DFT results

1. tetragonal perovskite SrSnO3, at 3 GPa: DD-r²SCANH computed band gap 4.72 eV; vs observed: SrSnO3 (Pnma) at ambient pressure: band gap = 4.0 eV (approximate value)
2. BaSn2O3 (C2/c), at 2 GPa: evGW0@PBEsol computed smallest direct gap 2.532 eV, median energy of the optical transitions 5.938 eV
3. LaMnC2 (P4_1): PET-OMat-S (machine-learned potential) shear modulus (Hill average) 58.41 GPa, Young's modulus (Hill average) 153.5 GPa, elastic constant C11 203.2 GPa, elastic constant C12 109.2 GPa, elastic constant C13 91.98 GPa, elastic constant C33 249.1 GPa
4. Sn3P4 (P-43m), (111) in-plane biaxial strain of +0.8%: DD-RSH-CAM onset of strong absorption (10 per μm) 1.982 eV, reflectance at 589 nm 39.24 %, refractive index at 589 nm 4.248, extinction coefficient at 589 nm 0.652, refractive index at 193 nm 1.369, extinction coefficient at 193 nm 2.573
5. NaMoTl2F6 (Fm-3m): PBEsol+SOC largest spin moment on one atom 2.495 μB, largest orbital moment on one atom, in size 0.072 μB
6. Hf4TiMo (Amm2), at 4 GPa: r²SCAN lattice constant a 3.303 Å, lattice constant b 4.798 Å, lattice constant c 14.90 Å, density 12.06 g/cm³, mean distance to the nearest neighbour 2.826 Å, shortest distance from Mo to its first shell of neighbours 2.699 Å
7. LaSb (P4/mmm): optB86b-vdW volume 30.5 Å³/atom; vs observed: LaSb (Fm-3m): volume = 34.35 Å³/atom (diffraction)
8. Rb2PbBr2I2 (I4/mmm): LDA (VWN) computed smallest direct gap 1.957 eV
9. Pd5PbGe (P4/mmm): HSE06 density of states within about 0.2 eV of the Fermi level 0.146 states/eV per atom, shear modulus (Hill average) 54.54 GPa, Young's modulus (Hill average) 145.9 GPa, elastic constant C11 202.8 GPa, elastic constant C12 144.0 GPa, elastic constant C13 109.6 GPa
10. Ni2AuAl (P4/mmm): MS1 volume 12.6 Å³/atom
11. TmMg3 (Pm-3m): r²SCAN volume 25.8 Å³/atom
12. Li2PtH6 (Fm-3m), ε_[110] = -2%, uniaxial: MACE-MPA-0+D3(BJ) (machine-learned potential) energy relative to the unstrained cell 0.676 meV/atom, uniaxial stress, positive in tension -1.371 GPa
13. bcc Fe, (110) in-plane biaxial strain of +2%: PBEsol (remark: doubtful) energy relative to the unstrained cell 9.863 meV/atom
14. Sc2CoAl (P4/mmm): r²SCAN formation energy -0.46 eV/atom
15. In4N2PAs (P3m1): revTPSS computed band gap 0.00 eV
16. Nb5CuAl4 (P4/mmm), (110) in-plane biaxial strain of +1.6%: PBEsol density of states within about 0.2 eV of the Fermi level 0.575 states/eV per atom, energy relative to the unstrained cell 1.118 meV/atom, mean in-plane stress, positive in tension 0.971 GPa
17. Co2HfZr2S8 (C2/m), in the unit cell of Mn2HfZr2S8: r²SCAN (remark: doubtful: the cell isn't fully relaxed) largest spin moment on one atom 2.518 μB
18. Nb (Fd-3m): ADP (force field) volume 18.7 Å³/atom; vs observed: Nb (Im-3m): volume = 18.56 Å³/atom (diffraction)
19. HfIr3 (Pm-3m): HSE06 density of states within about 0.2 eV of the Fermi level 0.481 states/eV per atom, mean Fermi velocity 6.158 10⁵ m/s, shear modulus (Hill average) 193.0 GPa, Young's modulus (Hill average) 479.0 GPa, elastic constant C11 492.8 GPa, elastic constant C12 216.2 GPa
20. Mo3CoNi2Si3 (P3m1): PBEsol computed band gap 0.00 eV
21. C2H5AsO2 (P1), at 4 GPa: DSH computed band gap 6.83 eV
22. beta-V2O5, (001) in-plane biaxial strain of -1%: r²SCAN+D3(BJ) energy relative to the unstrained cell 2.193 meV/atom, mean in-plane stress, positive in tension -2.958 GPa
23. Sr2PtCu (P6_3/mmc), +3% biaxial strain in (0001), no Poisson relaxation: CHGNet 0.3.0 (machine-learned potential) energy relative to the unstrained cell 14.08 meV/atom, mean in-plane stress, positive in tension 2.325 GPa
24. Fe9CoPt2 (C2/m): EAM (force field) lowest optical phonon at the zone centre (negative if imaginary) 81.27 cm⁻¹
25. NiCu6 (C2/m), -1.5% uniaxial strain along [010]: PBEsol density of states within about 0.2 eV of the Fermi level 0.429 states/eV per atom, energy relative to the unstrained cell 1.359 meV/atom, uniaxial stress, positive in tension -2.858 GPa
26. C2Cl4N3P (Cmcm), at 1.5 GPa: LDA volume 16.6 Å³/atom
27. InGa6P3As4 (R3m), (0001) in-plane biaxial strain of +3%: GFN1-xTB (tight binding) volume 24.5 Å³/atom
28. Cd3Hg4S3Se4 (R3m): PBEsol volume 21.6 Å³/atom
29. CS2 (P4_2/mnm), at 1.5 GPa: r²SCAN+rVV10 volume 22.7 Å³/atom
30. GeAs4STe6 (P-3m1): r²SCAN0 computed smallest direct gap 1.055 eV
31. Sr2CaRuO6 (I4/m), -1.6% biaxial strain in the (001) plane: MACE-MPA-0 (machine-learned potential) energy relative to the unstrained cell 4.516 meV/atom, mean in-plane stress, positive in tension -3.245 GPa
32. TiPo (P6_3/mmc): rev-vdW-DF2 mean Fermi velocity 1.237 10⁵ m/s